First-principles data

compound, space group, system, experimental value, functional, remark, result
AlSb, F-43m, -, "band gap = 1.58 eV (sphalerite, 300 K, indirect)", B3LYP, -, calculated band gap 2.25 eV
monazite-type EuPO4, -, -, -, r²SCAN0, -, spin moment of Eu 5.93 μB
SrMg3SiN4, I41/a, -, "a = 11.495, c = 13.512 Å (293 K, diffraction)", r²SCAN+D3, -, lattice constant a 11.459 Å; lattice constant c 13.488 Å
Cs2SnI6, Fm-3m, after r2SCAN+rVV10 structural relaxation, -, evGW0, -, calculated least direct gap 1.74 eV
Na2In2SiS6, Cc, at the r2SCAN geometry, band gap = 3.27 eV (monoclinic), an optimally tuned hybrid with spin-orbit coupling, -, calculated least direct gap 4.37 eV
brucite Mg(OH)2, P-3m1, -, bulk modulus = 46 GPa (Brillouin scattering), AM05, -, bulk modulus 45 GPa
CrF3, R-3c, -, -, AM05, -, calculated band gap 1.44 eV
Eu2W3O12, C2/c, -, -, HSE06, -, static dielectric constant 11.1
beta-NaBH4, P42/nmc, -, bulk modulus = 22.2 GPa (tetragonal), PBE+D3, -, bulk modulus 23 GPa
orthorhombic Sb2S3, -, after r2SCAN+rVV10 structural relaxation, "band gap = 1.7 eV (orthorhombic, 300 K)", TASK, -, calculated band gap 1.97 eV
hexagonal P4O10, R3c, -, -, HSE06, it relaxed far from the starting structure, calculated least direct gap 7.81 eV
huntite-type YAl3(BO3)4, -, -, "a = 9.288, c = 7.226 Å (huntite)", r²SCAN+D3, -, lattice constant a 9.271 Å; lattice constant c 7.196 Å
alpha-TeO2, -, -, "a = 4.81, c = 7.613 Å (paratellurite, tetragonal)", r²SCAN+D3, -, lattice constant a 4.802 Å; lattice constant c 7.639 Å
Ru2VSi, Fm-3m, -, -, revTPSS, -, formation energy -0.64 eV per atom
Cr2O3, R-3c, -, -, PBE+D3, the highest of several in any direction, LO phonon at Γ 661 cm⁻¹
Bi3(TeO6)(BO3), P63, -, "a = 8.751, c = 5.898 Å (293 K, diffraction)", r²SCAN+D4, -, lattice constant a 8.762 Å; lattice constant c 5.837 Å